Simulation summary

Calculations on Ga2S3 [R-3m] with M08-SO yield a theoretical minimum vertical band gap of 3.769 eV. Experiment gives Ga2S3 (Cc) a band gap of 3.2 eV.

With GGA-PBEsol, we obtain for Cd4MnPd5 [P4/mmm, No. 123] (remark: not the ground state) a density of electronic states g(E) within roughly 0.2 eV on either side of the Fermi level of 0.309 states/eV per atom, a spin polarisation in the vicinity of the Fermi level of -11.67 % and a largest local magnetic moment (spin contribution) of 3.873 μ_B.

With GGA-PBEsol, we obtain for V2Ni [I4/mmm] a density of electronic states g(E) within roughly 0.2 eV on either side of the Fermi level of 1.776 states/eV per atom and an average band velocity magnitude at EF of 1.990 10⁵ m/s.

Calculations on HfTaGe [I4/mmm, No. 139] with r2SCAN-L yield an atomic volume of 18.3 A^3/atom.

Calculations on Cr2P2O7 [P21/c, No. 14] with PET-OMat-S (machine-learned potential) yield a wavenumber of the lowest-lying optical phonon at the Brillouin zone centre (negative if imaginary) of 31.78 cm-1.

Calculations on TaSi2C3 [P3m1, No. 156] (at 6 GPa) with revTPSS yield a density of electronic states g(E) within roughly 0.4 eV on either side of the Fermi level of 0.209 states/eV per atom.

Calculations on Ta2MoO8 [Cmm2, No. 35] with GGA-PBEsol (remark: doubtful: two programs disagree under PBEsol) yield a spectral reflectance at 589 nm of 25.43 %, a 589 nm refractive index of 3.033 and a 193 nm extinction coefficient of 1.150.

Calculations on TiWMoCo [Imm2, No. 44] (+1% uniaxial strain along [010]) with GGA-PBEsol yield a length of lattice vector a of 3.111 angstrom, a b lattice parameter of 4.295 angstrom, a c of 8.570 angstrom, a crystallographic density Dx of 11.21 g/cm^3, an average nearest-neighbour interatomic distance of 2.632 angstrom and a shortest W–neighbor distance in the first coordination shell of 2.622 angstrom.

With MACE-MPA-0 (machine-learned potential), we obtain for CO2-V a bulk modulus K of 131 GPa. Experiment gives CO2 (I-42d) a bulk modulus of 136 GPa (V (partially collapsed β-cristobalite), EOS fit to 8-65 GPa data, XRD equation of state).

Calculations on KInSe2 [I-42d, No. 122] with LDA (remark: doubtful: it relaxed to a cell whose proportions differ from the given one's by over 8%) yield a me* of 0.22 m_e.

With GGA-PBEsol, we obtain for BaLi2GeS4 [P-421m, No. 113] a formation enthalpy of -0.94 eV/atom.

With vdW-DF-cx, we obtain for YInCl6 [C2/c, No. 15] a ΔE relative to the C2 configuration of -7.127 meV atom⁻¹.

Calculations on Ti3VN4 [Cmmm, No. 65] (-1.5% biaxial strain in the (001) plane) with GFN1-xTB (tight binding) yield an atomic volume of 8.4 A^3/atom.

With rVV10, we obtain for C6H4F8N2O6 [P-1, No. 2] (+0.8% biaxial strain in the (100) plane) an atomic volume of 10.6 A^3/atom. In experiments on unstrained C6H4F8N2O6 (P-1), the volume is 11.69 Å³/atom (293 K, diffraction).

With GGA-PBEsol, we obtain for ZrCo2P2 [I4/mmm, No. 139] a theoretical energy gap of 0.00 eV.

Calculations on In2Al4As3P3 [P3m1, No. 156] (-1.5% biaxial strain in the (0001) plane) with GGA-PBEsol yield a me* of 0.32 m_e.

With LDA, we obtain for Sr2PtAl [R3m, No. 160] (+2.4% biaxial strain in the (0001) plane) a density of electronic states g(E) within roughly 0.2 eV on either side of the Fermi level of 0.832 states/eV per atom and an average band velocity magnitude at EF of 4.203 10⁵ m/s.

With rev-vdW-DF2, we obtain for CdPb2O2Cl2 [C2/m] a formation enthalpy of -1.34 eV/atom.

With TM, we obtain for Ba2Sr2Se3Te [I4/mmm, No. 139] (at 4 GPa) a hole eff. mass (directional harmonic avg.) of 0.409 m_e.

With RS-DDH, we obtain for Ga5AlP5As [P3m1, No. 156] a theoretical minimum vertical band gap of 1.750 eV.

Calculations on Ti3WRu3Co [P4mm, No. 99] with r²SCAN yield a formation enthalpy of -0.53 eV/atom.

With PET-OMat-S (machine-learned potential), we obtain for Ta5VRhNi [Pmm2, No. 25] a formation enthalpy of -0.18 eV/atom.

Calculations on TiPt3Au2 [Cmmm, No. 65] with GGA-PBEsol yield a θD from elastic constants of 279.8 K.

Calculations on Ca2Al2S2Se3 [P-3m1, No. 164] with LDA (remark: doubtful: it includes the strain energy of another functional's geometry) yield a formation enthalpy of -1.55 eV/atom.

Calculations on Nb2In [Cmcm, No. 63] with GGA-PBEsol yield an atomic volume of 18.6 A^3/atom.

With LDA, we obtain for CrMnAs2 [Pmn21, No. 31] (+1% biaxial strain in the (100) plane) a net spin moment of 0.71 μB per atom.

With WC, we obtain for cubic Laves phase PuPt2 (remark: doubtful: the average over energy may be far from the value at the Fermi level itself, and can even change the other way) a density of electronic states g(E) within roughly 0.2 eV on either side of the Fermi level of 2.674 states/eV per atom.

With r²SCAN, we obtain for V2MoO8 [Cmm2, No. 35] (-1% biaxial strain in the (010) plane) a hole eff. mass (directional harmonic avg.) of 1.888 m_e, a strain energy of 1.869 meV atom⁻¹ and an avg. in-plane stress (+ = tension) of -2.000 GPa.

Calculations on Ti2TaNb5 [P42/mmc, No. 131] (on the lattice of Ti2TaMo5) with r²SCAN yield an average nearest-neighbour interatomic distance of 2.741 angstrom and a mean distance d_avg of the 8 nearest atoms from the Nb site of 2.744 angstrom.

With GGA-PBEsol, we obtain for FePtSe4 [P21/c, No. 14] (on the lattice of FeNiSe4) a θD from elastic constants of 377.1 K.

With r²SCAN, we obtain for Ti3Ga4 [Immm, No. 71] an atomic volume of 15.8 A^3/atom.

With r²SCAN, we obtain for Zr3TaNb8 [R3m, No. 160] (on the lattice of Zr3TaCr8) a density of electronic states g(E) within roughly 0.4 eV on either side of the Fermi level of 0.883 states/eV per atom.